r²SCAN predicts that In2Zr6C3S6 in P-31m has a mean atomic volume of 19 Å^3/atom.
r²SCAN predicts that ErNi4P2 in P4_2/mnm, tetragonal has a mean atomic volume of 13 Å^3/atom.
r²SCAN predicts that ZnRe2N4 in Pnnm, orthorhombic has a mean atomic volume of 11 Å^3/atom.
r²SCAN+rVV10 predicts that Ba2Cu in P-3m1, trigonal has a mean atomic volume of 47 Å^3/atom.
r²SCAN gives CsLiMnAs2 in I-4m2 a mean atomic volume of 26 Å^3/atom.
r²SCAN gives Zr8B5AsN4 in P6_3/mmc, hexagonal a mean atomic volume of 13 Å^3/atom.
r²SCAN+U gives La2Mg17O20 in Cmcm, orthorhombic a mean atomic volume of 11 Å^3/atom.
r²SCAN+rVV10 predicts that KWO3 in Pm-3m, cubic has a mean atomic volume of 12 Å^3/atom.
r²SCAN gives Ta49Si15 in P1 a mean atomic volume of 17 Å^3/atom.
r²SCAN+rVV10 gives PbSn3Te4 in Pm-3m, cubic a mean atomic volume of 33 Å^3/atom.
r²SCAN gives Fe5Si3 in P6_3/mcm, hexagonal a mean atomic volume of 11 Å^3/atom. When it is measured, the volume is 11.58 Å³/atom (diffraction).
r²SCAN predicts that CuHg in P4/nmm has a mean atomic volume of 17 Å^3/atom.
HSE06+D3 predicts that Ag2Mo4S9 in P2_1, monoclinic has a mean atomic volume of 18 Å^3/atom.
HSE06 predicts that ZnAl2SiAs4 in P222_1, orthorhombic has a mean atomic volume of 22 Å^3/atom.
r²SCAN predicts that NaSr14B5N15 in P4/m, tetragonal has a mean atomic volume of 17 Å^3/atom.
r²SCAN+rVV10 gives Sb3(AsN2)(N3)8 in P-1, triclinic a mean atomic volume of 15 Å^3/atom.